{"compound": "Ti3SnC", "space_group": "Pm-3m, No. 221", "method": "r2SCAN", "computed band gap [eV]": 0.00}
{"compound": "ScGeTe3", "space_group": "R-3", "method": "HSE06", "computed least direct gap [eV]": 1.62, "computed band gap with spin-orbit coupling [eV]": 0.85}
{"compound": "Pb3CdI8", "space_group": "P3m1, No. 156", "method": "r2SCAN+rVV10", "formation energy [eV/atom]": -0.68}
{"compound": "Na4IrO5", "space_group": "I4, No. 79", "method": "r2SCAN", "volume [Å³/atom]": 12.3}
{"compound": "Co2NbAl(1 0 0) surface", "space_group": "I4/mmm, No. 139", "method": "r2SCAN", "surface energy [J/m2]": 2.48}
{"compound": "Na3Sb2Te2O12F", "space_group": "Cm, No. 8", "method": "HSE06", "computed least direct gap [eV]": 2.50, "computed band gap with spin-orbit coupling [eV]": 2.47}
{"compound": "YFe2Si3", "space_group": "P-3m1, No. 164", "system": "isolated Ga impurity", "method": "r2SCAN", "heat of solution of Ga [eV]": 0.30, "heat of solution of Ga at saturation [eV]": 0.65, "change of volume by one atom of Ga [Å³]": 4.5, "excess of the heat at saturation over that from the element [eV]": 0.34}
{"compound": "Hf3Ni2Si3", "space_group": "Cmcm", "system": "(001) surface, no spin", "method": "r2SCAN", "work function [eV]": 4.83}
{"compound": "ZrS", "space_group": "P4/nmm, No. 129", "method": "r2SCAN", "formation energy [eV/atom]": -1.66}
{"compound": "V4Se3S", "space_group": "P-6m2", "method": "r2SCAN", "formation energy [eV/atom]": -1.11}
{"compound": "RhPtSb2", "space_group": "Pnnm, No. 58", "method": "RPBE", "adsorption energy of H by RPBE [eV]": -0.11, "adsorption energy of S by RPBE [eV]": 0.02, "adsorption energy of H less that of S by RPBE [eV]": -0.14}
{"compound": "LaLu(BO3)2", "space_group": "P-1", "method": "r2SCAN", "volume [Å³/atom]": 11.9}
{"compound": "ZrTaCo4", "space_group": "F-43m, No. 216", "method": "r2SCAN", "volume [Å³/atom]": 13.4}
{"compound": "Cu3Tl2S2", "space_group": "I2_13, No. 199", "method": "r2SCAN+rVV10", "density [g/cm³]": 7.77, "cohesive energy [eV/atom]": 3.54, "states at Fermi level [per eV per atom]": 0.216}
{"compound": "NaY7C4", "space_group": "P-6m2, No. 187", "method": "r2SCAN", "volume [Å³/atom]": 23.6}
{"compound": "BaSr3In2O6Cl2", "space_group": "Pm, No. 6", "method": "r2SCAN+rVV10", "formation energy [eV/atom]": -2.47}
{"compound": "YCuSn", "space_group": "P6_3mc, No. 186", "method": "r2SCAN", "net magnetic moment [μB/atom]": 0.00}
{"compound": "RbGdSi(CN2)4", "space_group": "I-4, No. 82", "method": "an estimate of Ce³⁺'s light (PBEsol ΔSCF and a learned potential's force constants)", "estimated Stokes shift of Ce³⁺ [eV]": 0.32, "estimated width of each of Ce³⁺'s two emission bands at 300 K [meV]": 234}
{"compound": "Sr2Al2S5", "space_group": "P4_12_12, No. 92", "system": "Fe on the Al site", "method": "derived from HSE06, and from the study of a defect (r2SCAN, against HSE06's band edges)", "distance of Fe's acceptor level from the nearer band edge [eV]": 2.02}
{"compound": "2H-NbSe2", "method": "r2SCAN+rVV10", "density [g/cm³]": 6.14, "energy above competing phases [meV/atom]": -46, "cohesive energy [eV/atom]": 5.07, "states at Fermi level [per eV per atom]": 0.28, "expt.": "density 6.3 g/cm³ (hexagonal, 298 K)"}
{"compound": "LuNiSn(2 1 0) surface", "space_group": "Pnma, No. 62", "system": "spin-paired calculation", "method": "r2SCAN", "work function [eV]": 3.81}
{"compound": "Sr4Zr2TiO8Se2", "space_group": "Pc", "system": "(100) surface", "method": "r2SCAN", "surface energy [J/m2]": 0.21}
{"compound": "Th2In5Te2", "space_group": "I4/mmm, No. 139", "method": "r2SCAN+rVV10", "volume [Å³/atom]": 28.6}
{"compound": "Ba2AgO3", "space_group": "Cmcm, No. 63", "method": "r2SCAN", "formation energy [eV/atom]": -2.05}